Calculated properties

Compound	Space group	System	Theory	Result	lab value
monoclinic ordered Mg0.5Cd0.25Zn0.25O	#8	-	MACE-MPA-0+D3(BJ) (machine-learned potential)	volume per atom 13.0 Å^3/atom	-
GaAl3N4	Amm2	+1% uniaxial strain along [100]	HSE06	theoretical minimum direct energy gap 4.519 eV	Al0.75Ga0.25N (alloy, wurtzite, P63mc): band gap 5.25 eV (film, 300 K, deep-UV photoluminescence)
FePt4Ni4	I4/mmm	-	PBEsol	cell length a 7.829 angstrom; unit cell dimension c 3.726 angstrom; ρ 15.58 g/cm^3; ⟨dNN⟩ 2.514 angstrom; average bond length from Pt to its 12 closest atoms 2.652 angstrom	-
tetragonal Ti2CuHg	#123	-	HSE06	highest Γ-point phonon frequency of the simulation cell 289.9 cm-1	-
trigonal MoMn3Ge2C2	#156	-	r²SCAN+rVV10	net magnetization 0.76 μ_B/atom	-
tetragonal germanium(IV) sulfide (GeS2)	#141	-	HSE06	softest optical mode frequency at q = 0 (negative if unstable) -234.0 cm-1	-
trigonal Pb2HgSSe2	#156	-	r2SCAN	volume per atom 34.5 Å^3/atom	-
trigonal ordered Hf0.75Ti0.25P	#156	pressure: 5 GPa	r2SCAN	density of states within about 0.2 eV of the Fermi energy 0.273 states/eV per atom	-
Ca2LaO3	P-3m1	-	SCAN+rVV10	theoretical band-gap energy 0.00 eV	-
tetragonal CsMgAgTe2	#119	-	LC-ωPBE	theoretical band-gap energy 7.05 eV	-
trigonal LaScCu2O4	#164	-	evGW0@PBEsol	theoretical band-gap energy 4.15 eV	-
monoclinic ordered ZrTa0.5Nb0.5O4F	#3	+2.25% equibiaxial strain in (001), other strain components zero	LDA	theoretical band-gap energy 3.19 eV	-